SrTeO3 (C2): calculated and measured properties

Volume: experiment: 17.89 Å³/atom (295 K, diffraction) | calculated: DFT-r2SCAN 18.05 Å³/atom